Within r²SCAN+U, BiMgVO5 (No. 14) is found to have a V/N of 14 Å³/atom.
La4Si2O7Se3 (I41/amd) was studied in HSE, where its V/N equals 17 Å³/atom.
ZrFe5Si3 (No. 123) was studied in r²SCAN, where its V/N equals 13 Å³/atom.
Ba8Bi4O17 (No. 8) was studied in r²SCAN, where its V/N equals 18 Å³/atom.
Within r²SCAN+rVV10, RaBiO2I (No. 63) is found to have a V/N of 26 Å³/atom.
Within r²SCAN, Y3Ni2Si2 (No. 57) (nonmagnetic calculation) is found to have a V/N of 19 Å³/atom.
Within r²SCAN, Ca2SbH (No. 63) is found to have a V/N of 24 Å³/atom.
CuMg2InSe4 (No. 121) was studied in r²SCAN, where its V/N equals 25 Å³/atom.
Within r²SCAN+rVV10, LaO(O2) (No. 63) is found to have a V/N of 13 Å³/atom.
LiMnAlF6 (No. 163) was studied in r²SCAN+rVV10, where its V/N equals 10 Å³/atom.
Within HSE, ZnMn2Ti3(PO4)6 (No. 146) is found to have a V/N of 12 Å³/atom.
Within r²SCAN, HfTiZnN (No. 63) is found to have a V/N of 14 Å³/atom.
Er4CuS3 (No. 65) was studied in r²SCAN, where its V/N equals 21 Å³/atom.
Within r²SCAN, LiAgO2 (No. 14) is found to have a V/N of 11 Å³/atom.
LaNiSi2 (No. 63) was studied in r²SCAN, where its V/N equals 18 Å³/atom.
Ag2ZnSiTe4 (I-4) was studied in r²SCAN+rVV10, where its V/N equals 29 Å³/atom.
Within r²SCAN, InAsO3 (No. 160) is found to have a V/N of 16 Å³/atom.
half-Heusler YNiSb was studied in r²SCAN, where its V/N equals 21 Å³/atom. As measured, YNiSb (F-43m) has a volume of 20.96 Å³/atom (diffraction).
CsGe3As3 (No. 62) was studied in r²SCAN+rVV10, where its V/N equals 27 Å³/atom.
Within r²SCAN, MgPdAu4 (No. 12) is found to have a V/N of 17 Å³/atom.
Within r²SCAN, SrPt2O6 (No. 162) (nonmagnetic calculation) is found to have a V/N of 14 Å³/atom.
AcOF (No. 216) was studied in r²SCAN+rVV10, where its V/N equals 17 Å³/atom.
Within r²SCAN, Ag2CuAsSe4 (I-42m) is found to have a V/N of 24 Å³/atom.
Within r²SCAN, MnGa2 (P-1) is found to have a V/N of 15 Å³/atom.
Pb4SnSe5 (No. 166) was studied in r²SCAN+rVV10, where its V/N equals 29 Å³/atom.
TiV5 (No. 2) was studied in GGA-PBEsol, where its V/N equals 13 Å³/atom.
ScNi3Ga2 (P63/mmc) was studied in r²SCAN, where its V/N equals 13 Å³/atom.
Bi2Ga4O9 (No. 55) was studied in r²SCAN, where its V/N equals 13 Å³/atom. As measured, Bi2Ga4O9 (Pbam) has a volume of 12.65 Å³/atom (293 K, diffraction).
TiTaAlC (No. 164) was studied in r²SCAN, where its V/N equals 14 Å³/atom.
Within r²SCAN, SrAl2O4 (No. 4) is found to have a V/N of 14 Å³/atom. When it is measured, the volume is 13.71 Å³/atom (diffraction).
Within r²SCAN, BiRu2O6 (No. 162) is found to have a V/N of 13 Å³/atom.
Er2O2S (No. 164) was studied in HSE, where its V/N equals 16 Å³/atom.